According to r²SCAN, Ti2TaN3 (Immm) has a K0 of 311 GPa.
Experiment gives O5V2 (Pmmn) a smallest direct gap of 2.3 eV (powder, diffuse reflectance). Experiment gives O5V2 (orthorhombic, Pmmn) a density of 3.35 g/cm³ (theoretical density). According to HSE06, O5V2 (No. 85) has a computed minimum direct energy gap of 2.40 eV, a density of 3.09 g/cm³ and a ΔE vs. competing phases of -39 meV per atom.
According to RPBE, CoTc3 (0 1 0) (No. 25) has an E_ads(N) from RPBE of -1.30 eV.
At the r²SCAN level, MgN2Ti (No. 227) shows a volume of 9.8 Å3/atom.
At the r²SCAN level, Cr2N11W8 (No. 65) shows a heat of formation of -0.32 eV atom⁻¹.
According to r²SCAN, N2TiZr (No. 166) has a K0 of 261 GPa.
According to r²SCAN, hexagonal Co2Ge (P63/mmc) has a maximum local magnetic moment of 1.57 μB, a μ_0M_s of 0.00 T, a magnitude of the spin polarization at the Fermi level of 0.00 % and an energy of the lowest non-ferromagnetic order relative to the ferromagnetic state of -40 meV per magnetic atom.
According to r²SCAN+rVV10, PbS2Sr (No. 141) has an elastic shear modulus of 32 GPa and an elastic modulus (E) of 80 GPa.